PET-MAD-S 1.6 (machine-learned potential) run on Zn₅S₃Se₂ (R3m) finished: volume = 20.8 Å³ per atom
GGA-PBE run on Cd₃BaO₄ (Pm-3m) finished: volume = 16.1 Å³ per atom
PET-MAD-S 1.6 (machine-learned potential) run on ScInAl2N4 (Imma) finished: volume = 10.0 Å³ per atom
GGA-PBE run on Ga₈ZnPt (C222) finished: volume = 18.7 Å³ per atom
PET-MAD-S 1.6 (machine-learned potential) run on PbHf₂Si₃N₈ (C2) finished: volume = 12.0 Å³ per atom
GGA-PBE run on TaVTe8 (P422) finished: volume = 29.6 Å³ per atom
GGA-PBE run on chalcopyrite SnMgAs₂ (I-42d) finished: volume = 28.6 Å³ per atom
LDA run on rock salt tantalum(IV) carbide (Fm-3m) finished: volume = 10.7 Å³ per atom [observed: volume 11.04 Å³/atom (diffraction)]
GGA-PBE run on In₂Sc₃N₅ (I4/mmm) finished: volume = 12.2 Å³ per atom
LDA run on SnGeSe2 (Pmc21) finished: volume = 23.7 Å³ per atom
MACE-MPA-0 (machine-learned potential) run on Mg₄CaSr (P6₃mc) finished: volume = 29.8 Å³ per atom
GGA-PBEsol run on scandium orthoaluminate (R3m) finished: volume = 10.4 Å³ per atom [observed: ScAlO3 (Pnma): volume 9.30 Å³/atom (293 K, diffraction)]
MACE-MPA-0 (machine-learned potential) run on GaAl₃N₂P₂ (Pm) finished: volume = 15.2 Å³ per atom
GGA-PBE run on Nb₂TaHf₂N₅ (Imm2) finished: volume = 11.2 Å³ per atom
LDA run on Zn2PCl (P3m1) finished: volume = 20.9 Å³ per atom
GGA-PBEsol run on Li₄H₈O₄BrCl₃ (Pm) finished: volume = 11.1 Å³ per atom
PBE+D3(BJ) run on ReMoS₂Se₂ (Cm) finished: volume = 18.1 Å³ per atom
PBE+D3(BJ) run on Zn₂PBr (P3m1) finished: volume = 23.4 Å³ per atom
GGA-PBE run on In2GaScN4 (I-4) finished: volume = 14.5 Å³ per atom
GGA-PBE run on Pb₄Te₃S (Pm-3m) finished: volume = 33.8 Å³ per atom
MACE-MPA-0 (machine-learned potential) run on B2 RhY (Pm-3m) finished: volume = 20.3 Å³ per atom [observed: volume 19.77 Å³/atom (diffraction)]
LDA run on ZnCa₃O₄ (P-43m) finished: volume = 15.2 Å³ per atom
GGA-PBEsol run on normal spinel magnesium indate finished: volume = 13.1 Å³ per atom
SevenNet-0 (machine-learned potential) run on Al₂Ga₃As₃Sb₂ (I-4m2) finished: volume = 26.1 Å³ per atom